Simulation summary

Crystal  Symmetry  System  experiment  Method  Remark  Result
MnSnO4  Cmmm  -  -  PBE+U  -  net magnetization 0.50 μB/atom
intermetallic CrVBi2  P-3m1  under biaxial strain of +1.6% in the (0001) plane, other dimensions fixed  -  DFT (PBE)  -  density of states N(E) averaged over approximately EF ± 0.2 eV 0.890 states/eV per atom; spin polarization near EF 62.35 %; maximum site-projected spin moment 3.071 Bohr magnetons
TiSiC2  P3m1  -  -  LAK  doubtful  me* 1.54 m_0
α-CsPbBr3  -  ε_[111] = -0.8%, uniaxial  -  DFT (PBEsol)  -  calculated min. direct gap 1.394 eV
intermetallic MnCoNi6  P4/mmm  ε_[001] = -3%, uniaxial  -  DFT (PBE)  -  average transverse strain 1.170 %
MgBr2 (magnesium bromide)  R-3m  in the MgCl2 lattice  unstrained MgBr2 (P-3m1): band gap 8.2 eV  PBE+D3(BJ)  -  calculated Eg 4.79 eV
TiVO4  Pc  -  -  PET-OMat-S (machine-learned potential)  -  volume 10.5 Å^3/atom
Mo  Im-3m  pressure: 8 GPa  Mo (Im-3m) at ambient pressure: volume 15.57 Å³/atom (diffraction)  DFT (PBEsol)  -  volume 14.9 Å^3/atom
ordered Sn0.5Si0.5O2  Cmmm  (010) biaxial strain, ε = +1%  -  DFT (PBE)  -  volume 10.4 Å^3/atom
ordered Hf0.25Ti0.75Si0.5Ge0.5  Pm  (001) biaxial strain, ε = -1.5%  -  DFT (PBE)  -  density of states N(E) averaged over approximately EF ± 0.2 eV 0.328 states/eV per atom
CuAu-ordered Al0.5Ga0.5N  -  under biaxial strain of +2% in the (001) plane, other dimensions fixed  -  DFT-LDA  -  E_strained − E_unstrained 11.75 meV/atom; direction-averaged in-plane stress σip (positive for tension) 8.626 GPa
NaCuH2Se2  Pccm  -  -  DFT (PBE)  doubtful  unit-cell parameter a 5.580 Å
ScGa4AlN6  P3m1  -  -  PET-MAD-S 1.6 (machine-learned potential)  -  volume 11.7 Å^3/atom
Li2PtF6 (lithium platinum fluoride)  P4_2/mnm  (001) biaxial strain, ε = +3%  -  DFT (PBE)  -  E_strained − E_unstrained 5.974 meV/atom; direction-averaged in-plane stress σip (positive for tension) 2.590 GPa
WN2 (tungsten nitride)  P6_3/mmc  -  WN2 (R-3m): volume 13.18 Å³/atom (diffraction)  r2SCAN meta-GGA  -  volume 9.5 Å^3/atom
ZrNb2CN2  I4/mmm  (110) biaxial strain, ε = -1.5%  -  MACE-MPA-0 (machine-learned potential)  -  E_strained − E_unstrained 10.85 meV/atom; direction-averaged in-plane stress σip (positive for tension) -10.41 GPa
ZrSeTe  -  sheet  -  vdW-DF-cx  -  density of states N(E) averaged over approximately EF ± 0.2 eV 0.226 states/eV per atom
wurtzite CdS  -  (0001) biaxial strain, ε = +2%  unstrained CdS (hexagonal, P63mc): a = 4.137, c = 6.716 Å, density 4.8 g/cm³  DFT (PBEsol)  -  unit-cell parameter a 4.212 Å; cell parameter along the c axis 6.591 Å; D_calc 4.737 g cm⁻³; mean nearest-neighbour distance 2.542 Å; smallest first-neighbour distance of cadmium 2.542 Å; maximum distance from Cd to its first-shell neighbors 2.546 Å
NaCrSe2  R-3m  -1.5% uniaxial strain along [1-100]  -  DFT (PBEsol)  doubtful  me* 0.37 m_0
Ga5AlN6 (gallium aluminum nitride)  P3m1  ε_[11-20] = -1%, uniaxial  -  MACE-MPA-0 (machine-learned potential)  -  volume 11.5 Å^3/atom
NbMn  R-3m  -  -  revPBE  -  density of states N(E) averaged over approximately EF ± 0.2 eV 0.984 states/eV per atom; average band velocity magnitude at EF 4.499 10⁵ m/s
Zn3CSe  Pmmm  -  -  DFT (PBEsol)  doubtful: it includes the strain energy of another functional's geometry  formation energy from the elements 0.27 eV per atom
C15 ScAl2  -  pressure: 6 GPa  -  r2SCAN meta-GGA  -  volume 17.0 Å^3/atom
ordered Mg2ZrSn0.5Si0.5N4  P1  -  -  DFT (PBE)  -  me* 0.43 m_0
WReS2Se2  P-6m2  at 2 GPa  -  optB88-vdW  doubtful  N(EF) 0.436 states/eV per atom
Pd2InSb (palladium indium antimonide)  P2_1  pressure: 4 GPa  -  r2SCAN meta-GGA  doubtful  density of states N(E) averaged over approximately EF ± 0.2 eV 0.258 states/eV per atom
intermetallic Ru2RhCo  P2/m  shear strain of +3.38% between the [100] and [010] directions  -  DFT-LDA  -  calculated Eg 0.00 eV
ordered Ga0.5Al0.5P0.5Sb0.5  Pmm2  -  -  DFT (PBEsol)  without LO-TO splitting  highest-frequency Γ mode without LO–TO splitting 396 cm^-1
Pb3Ge2Sn  P3m1  -  -  DFT (PBE)  -  density of states N(E) averaged over approximately EF ± 0.2 eV 0.200 states/eV per atom
CdPO3  R3  +2.4% uniaxial strain along [0001]  -  SevenNet-l3i5 (machine-learned potential)  -  volume 18.2 Å^3/atom
Hf3ZrO8  Pmm2  +2.25% biaxial strain in the (100) plane, other dimensions held  -  WC  -  calculated Eg 4.28 eV
CdZnGa4O8  F-43m  +2.4% uniaxial strain along [110], other dimensions held  -  GFN1-xTB (tight binding)  -  E_strained − E_unstrained 2.717 meV/atom; axial stress under uniaxial loading (tensile positive) 2.962 GPa